Fe3AlGeSi2 [Pmma] | r2SCAN | volume 11.8 Å³ per atom
CuAu-ordered silver indium diselenide | r2SCAN+rVV10 | energy of formation -0.49 eV per atom [measured: AgInSe2 (I-42d): formation enthalpy -241.8 kJ/mol, or -0.6265 eV/atom]
AgCo3GeO8 [R-3m] | r2SCAN | density 5.18 g/cm³ | energy above competing phases 73 meV/atom | cohesive energy 4.53 eV/atom | states at Fermi level 0.30 per eV per atom
Co5Ge [P-62m] | r2SCAN | largest atomic moment 1.86 μB | magnetisation 1.49 T | size of the spin polarisation at Fermi level 70 % | lead of parallel spins over the best other order 90 meV per magnetic atom
Hf2InN [P63/mmc] | r2SCAN | energy of formation -1.14 eV per atom
La12Cu11Sb16 [P-4], (100) surface | r2SCAN | surface energy 0.93 J/m²
Li4BaSrCaSi2N6 [C2] | an estimate of Ce³⁺'s light (PBEsol ΔSCF and a learned potential's force constants, scaled to measurement) | estimated energy of Ce³⁺'s 5d-4f emission 2.02 eV
Sn3(SO4)2(SeO4)4 [P-1] | r2SCAN+rVV10 | volume 13.5 Å³ per atom